## Be$_4$Co$_3$Al$_5$O$_{16}$ in Pm
r²SCAN+U results
theoretical smallest direct gap: 2.85 eV

## Li4Y3InF16 in P-4
r2SCAN results
bulk modulus K: 90 GPa

## Ag$_4$WTe$_4$ in P$\bar{3}$m1
r²SCAN+rVV10 results
total magnetic moment per atom: 0.00 μ_B/atom

## Mn$_5$TeCl$_9$ in P2$_1$/c
r²SCAN+rVV10 results
maximum atomic magnetic moment μ$_{max}$: 4.40 Bohr magnetons
magnetization: 0.00 T
energetic preference for ferromagnetism over the lowest-lying alternative ordering: -51 meV per magnetic atom

## PdNbO4 in P21/c
r2SCAN results
E$_{form}$: -1.80 eV atom⁻¹

## HgReCl$_6$ in P3$_1$12
r²SCAN+rVV10 results
volume: 26.1 Å³ per atom

## Ta2VN5 in P-1
r2SCAN results
E$_{form}$: -1.06 eV atom⁻¹

## iron mononitride in F$\bar{4}$3m
HSE06 results
theoretical smallest direct gap: 2.41 eV

## VPd$_2$ in Immm
r2SCAN results
volume: 14.4 Å³ per atom
observed: volume = 14.18 Å³/atom (diffraction)

## Pd$_3$SnO$_5$ in Pmmm
r²SCAN+rVV10 results
remark: the magnetic order is undecided
total magnetic moment per atom: 0.10 μ_B/atom

## LaLuTe3 in Pnma
r²SCAN+rVV10 results
theoretical E$_{gap}$: 1.36 eV

## Y$_2$Mg$_4$C$_3$Se in R$\bar{3}$m
r2SCAN results
volume: 18.2 Å³ per atom

## BaFe$_4$As$_4$ in Pmm2
r2SCAN results
maximum atomic magnetic moment μ$_{max}$: 2.81 Bohr magnetons
magnetization: 0.00 T
absolute DOS spin polarization at E$_F$: 0.00 %
energetic preference for ferromagnetism over the lowest-lying alternative ordering: -126 meV per magnetic atom

## MnAlSiPS$_3$ in P3m1
r²SCAN+rVV10 results
modulus of rigidity: 27 GPa
Young's modulus E: 68 GPa

## CaMnTiN3 in C2/c
r2SCAN results
ρ: 4.43 g/cm3
energy above the lowest-energy combination of other phases: -8 meV atom⁻¹
cohesive energy of the solid: 5.36 eV atom⁻¹

## antiperovskite Sr$_3$PbO
G0W0@HSE06 with spin-orbit coupling results
signed inversion gap at the G0W0 level (negative when bands are inverted): -0.06 eV
energy margin of the class assignment at the G0W0 level: 0.06 eV
lasting inversion energy E$_{inv}$ at the G_0W_0 level: 0.00 eV

## Sr3NiPd8 in R3m, (10-14) surface
PBEsol results
surface energy per unit area: 1.28 J/m^2

## indium vanadate in Pbcn
r2SCAN results
theoretical smallest direct gap: 1.98 eV

## Ru$_3$O$_4$ in P2$_1$/c
r2SCAN results
ρ: 7.96 g/cm3
energy above the lowest-energy combination of other phases: 104 meV atom⁻¹
cohesive energy of the solid: 5.24 eV atom⁻¹
density of states at the Fermi level: 0.44 per eV per atom

## MoGa$_2$Si in Cmcm
r2SCAN results
volume: 16.2 Å³ per atom

## HfZr$_4$C$_4$ in P4$_1$
r2SCAN results
E$_{form}$: -0.97 eV atom⁻¹

## Hf$_2$Ti$_3$Co$_8$Sn$_3$ in Pm$\bar{3}$m
r2SCAN results
bulk modulus K: 167 GPa

## CaSc$_2$Ni in Pmc2$_1$
r2SCAN results
total magnetic moment per atom: 0.01 μ_B/atom

## CrAgAl$_2$ in P4/nmm
r2SCAN results
volume: 14.9 Å³ per atom

## Al$_4$Nb$_3$O$_{13}$F in P3
G0W0@r²SCAN results
theoretical minimum direct gap minus fundamental gap from G0W0, excluding exciton binding: 0.10 eV

## W2MnB2 in Cmmm, (111) surface
r2SCAN results
electron work function: 4.80 eV

## LaPrAl$_2$O$_6$ in I$\bar{4}$2m
r2SCAN results
volume: 10.8 Å³ per atom

## Th2NiP2 in P63/mmc, (11-28) surface, no spin
r2SCAN results
electron work function: 3.02 eV

## AgCuAl$_2$S$_4$ in I$\bar{4}$
r2SCAN results
E$_{form}$: -0.93 eV atom⁻¹

## Th2Se3 in P42/nmc
r2SCAN results
modulus of rigidity: 39 GPa
Young's modulus E: 102 GPa

## CoPd$_5$Pb$_4$Se$_4$ in P2/m
r2SCAN results
bulk modulus K: 63 GPa

## Pd$_5$Hg$_3$Cd$_5$S$_3$ in Pmmm
HSE06 results
theoretical E$_{gap}$: 0.00 eV